Computed values

According to PBE, alpha-Ta2C (external pressure of 5 GPa) has a volume per atom of 14 Å3/atom. In the lab, Ta2C (P-3m1) at ambient pressure shows a volume of 13.77 Å³/atom (293 K, diffraction).
At the r²SCAN level, tetragonal LuNbO4 (lutetium niobium oxide) (P-4m2) (external pressure of 8 GPa) shows a volume per atom of 11 Å3/atom.
According to PBEsol, YPtBi (F-43m) (-3% biaxial strain in the (111) plane) has a volume per atom of 24 Å3/atom.
According to PBEsol, cubic Fe4P (iron phosphide) (Pm-3m) has a volume per atom of 14 Å3/atom.
At the r²SCAN level, trigonal ordered Ge0.25Si0.75O2 (P3) shows a volume per atom of 16 Å3/atom.
At the PBE level, Ge4S7Se (R3m) shows a volume per atom of 21 Å3/atom.
At the PBE+D4 level, cubic CaCl2 (calcium chloride) (Fm-3m) shows a volume per atom of 25 Å3/atom. As measured, CaCl2 (Pnnm) has a volume of 28.09 Å³/atom (diffraction).
According to PET-OMAD-S (machine-learned potential), cubic LaAlO3 (Pm-3m) (-3% uniaxial strain along [111]) has a volume per atom of 11 Å3/atom. As measured, unstrained LaAlO3 (Pm-3m) has a volume of 11.08 Å³/atom (diffraction).
According to r2SCAN+rVV10, tetragonal CdSnO2 (cadmium tin oxide) (P4mm) has a volume per atom of 17 Å3/atom.
According to GFN1-xTB (tight binding), hexagonal MoSSe (P-6m2) (remark: doubtful: it relaxed to a cell whose proportions differ from the given one's by over 8%) has a volume per atom of 19 Å3/atom.
According to non-SCC DFTB (tight binding), orthorhombic SiO2 (Pna21) (under uniaxial strain of -3% in the [001] direction) has a volume per atom of 14 Å3/atom. In experiments on unstrained SiO2 (P3221), the volume is 12.55 Å³/atom (diffraction).
At the LAK level, simple cubic Sb (external pressure of 0.5 GPa) shows a volume per atom of 31 Å3/atom. In the lab, Sb (Pm-3m) at ambient pressure shows a volume of 31.55 Å³/atom (diffraction).